Calculations on orthorhombic GaNi₂La₂As [Imm2] (+1% isotropic strain within the (001) plane) with GGA-PBEsol yield a lattice constant a of 4.129 Å, a lattice constant b of 4.163 Å, a lattice constant c of 14.33 Å, a density of 7.279 g/cm³, a mean distance to the nearest neighbour of 2.624 Å and a shortest distance from Ga to its first shell of neighbours of 2.401 Å.

With PBE+D3(BJ), we obtain for orthorhombic ReMo₃S₈ [Imm2] a lattice constant a of 3.133 Å, a lattice constant b of 24.10 Å, a lattice constant c of 5.454 Å, a density of 5.891 g/cm³, a mean distance to the nearest neighbour of 2.392 Å and a shortest distance from Mo to its first shell of neighbours of 2.397 Å.

With PBE+U, we obtain for orthorhombic Ga₃Fe₂LiO₈ [Pmna] a lattice constant a of 5.954 Å, a lattice constant b of 5.898 Å and a lattice constant c of 8.361 Å.

With GGA-PBEsol, we obtain for monoclinic RuHfSr₂O₆ [C2/m] a lattice constant a of 9.748 Å, a lattice constant b of 5.626 Å, a lattice constant c of 5.672 Å, a density of 7.215 g/cm³, a mean distance to the nearest neighbour of 2.097 Å and a β of the conventional cell of 125.4 °.

With GGA-PBE, we obtain for orthorhombic NiPtSi₂ [Pmn2₁] (-1.2% isotropic strain within the (010) plane) a lattice constant a of 3.479 Å, a lattice constant b of 5.465 Å, a lattice constant c of 5.767 Å, a density of 9.388 g/cm³, a mean distance to the nearest neighbour of 2.356 Å and a shortest distance from Ni to its first shell of neighbours of 2.353 Å.

Calculations on monoclinic Co₂Fe₃ [C2/m] with GGA-PBE yield a lattice constant a of 8.987 Å, a lattice constant b of 2.830 Å, a lattice constant c of 6.348 Å, a density of 8.257 g/cm³, a mean distance to the nearest neighbour of 2.451 Å and a β of the conventional cell of 134.7 °.

With GGA-PBEsol, we obtain for TaMoN2 [Imm2] (+2.4% uniaxial strain along [010]) a lattice constant a of 2.881 Å, a lattice constant b of 11.74 Å, a lattice constant c of 4.891 Å, a density of 12.24 g/cm³, a mean distance to the nearest neighbour of 2.196 Å and a shortest distance from Ta to its first shell of neighbours of 2.192 Å.

Calculations on monoclinic TiGeSi [P2] (under an applied pressure of 8 GPa) with r²SCAN yield a lattice constant a of 4.808 Å, a lattice constant b of 8.246 Å, a lattice constant c of 4.901 Å, a density of 5.825 g/cm³ and a mean distance to the nearest neighbour of 2.540 Å.

Calculations on chalcopyrite GaAgS₂ [I4̄2d] (under an applied pressure of 4 GPa) with GGA-PBEsol yield a lattice constant a of 5.577 Å, a lattice constant c of 10.26 Å, a density of 5.030 g/cm³, a mean distance to the nearest neighbour of 2.307 Å, a shortest distance from Ag to its first shell of neighbours of 2.456 Å and a longest distance from Ag to its first shell of neighbours of 2.456 Å. When GaAgS2 (chalcopyrite, I-42d) at ambient pressure is measured, a = 5.755, c = 10.28 Å (298 K) and the density is 4.72 g/cm³ (X-ray).

With r²SCAN, we obtain for rhombohedral VWTiC₂ [R3m] a lattice constant a of 3.011 Å, a lattice constant c of 21.27 Å, a density of 9.149 g/cm³, a mean distance to the nearest neighbour of 2.094 Å, a shortest distance from W to its first shell of neighbours of 2.086 Å and a longest distance from W to its first shell of neighbours of 2.086 Å.

Calculations on monoclinic MnCuF₅ [P2₁/c] with PBE+U yield a lattice constant a of 5.197 Å, a lattice constant b of 9.950 Å, a lattice constant c of 7.399 Å and a β of the conventional cell of 107.7 °.

With GGA-PBEsol, we obtain for orthorhombic TiSO₅ [Pnma] (under an applied pressure of 1.5 GPa) a lattice constant a of 11.07 Å, a lattice constant b of 5.226 Å, a lattice constant c of 6.550 Å, a density of 2.802 g/cm³, a mean distance to the nearest neighbour of 1.558 Å and a shortest distance from Ti to its first shell of neighbours of 1.780 Å. As measured, TiSO5 (phase not stated) at ambient pressure has a density of 2.96 g/cm³. As measured, TiSO5 (Pnma) has a = 10.953, b = 5.152, c = 6.426 Å (298 K, diffraction, on the paper's own axes).